Formula  Symmetry  Case  Functional  Remark  Result  experiment
GeSb₂Te₄  -  neutral tellurium vacancy defect (next to 3 Ge and 3 Sb) in a sheet, cell size N_atoms = 28  GGA-PBEsol  doubtful  electron affinity 4.23 eV  -
trigonal AgAlS₂(112̄0) surface  P3m1  8.7 Å thick film  PET-MAD-S 1.6 (machine-learned potential)  -  specific surface energy 0.41 J/m^2  -
orthorhombic TiTaSi₄  F222  neutral silicon-on-tantalum antisite defect, cell size N_atoms = 48  r²SCAN  -  near-Fermi-level density of states (DOS, window half-width ≈ 0.4 eV) 0.324 states/eV per atom  -
orthorhombic PtNiGe₂  Pmn2₁  -  PW91  -  near-Fermi-level density of states (DOS, window half-width ≈ 0.2 eV) 0.317 states/eV per atom  -
trigonal Ge₂Sb₂Se₅  P3̄m1  sheet, 1 monolayer  DFT-LDA  -  electron affinity 4.96 eV  -
InAlPSb  P1  Fe substituting for Al (site 3 of 3), 1 in 6  HSE  doubtful: the moment doesn't fit the electron count, so bands are partly filled on this k-mesh  computed maximum gap around the Fermi energy 0.261 eV; computed HOMO-LUMO energy gap ΔEHL 0.000 eV; net spin magnetisation per cell 4 μ_B; max. atomic spin moment ms 3.446 μ_B  -
zincblende InP(110) surface  -  4.2 Å thick film  r²SCAN  -  ionization potential 5.63 eV  ionisation energy = 5.69 eV (zincblende, (110) face, 300 K, photoemission)
rhombohedral ScZnAlO₄(112̄0) surface  R3m  6.4 Å thick film  GGA-PBEsol  -  ionization potential 6.13 eV  -
η-TiNi₃(0001) surface  P6₃/mmc  18.5 Å thick film  GGA-PBEsol  -  computed bandgap 0.00 eV  -
rocksalt LaSe  Fm3̄m  phosphorus replacing selenium, substituted fraction x = 1/16  GGA-PBE  -  a 6.101 Å; mean distance between the dopant and its 6 nearest neighbours 2.957 Å; relative variation of the volume per atom -0.145 %  -
rhombohedral LiAgBiNbO₆  R3  -  MACE-MPA-0 (machine-learned potential)  -  B0 96 GPa  -
B2 ScRu(110) surface  Pm3̄m  13.6 Å thick film  DFT-LDA  -  near-Fermi-level density of states (DOS, window half-width ≈ 0.2 eV) 0.877 states/eV per atom  -
zincblende AlAs  -  -  vdW-DF  -  cell volume per atom 24.7 Å³/atom  volume = 22.67 Å³/atom (diffraction)
monoclinic Sc₄AlN₅(100) surface  C2/m  18.2 Å thick film  PET-OMAD-S (machine-learned potential)  -  specific surface energy 3.42 J/m^2  -
MgSnBi2  R3m  -  r²SCAN  -  near-Fermi-level density of states (DOS, window half-width ≈ 0.4 eV) 0.208 states/eV per atom  -
ferroelectric NaNO₂(010) surface  -  5.4 Å thick film  r²SCAN  -  computed bandgap 2.92 eV  bulk NaNO2 (Imm2): optical gap = 3.22 eV (77 K, optical absorption onset)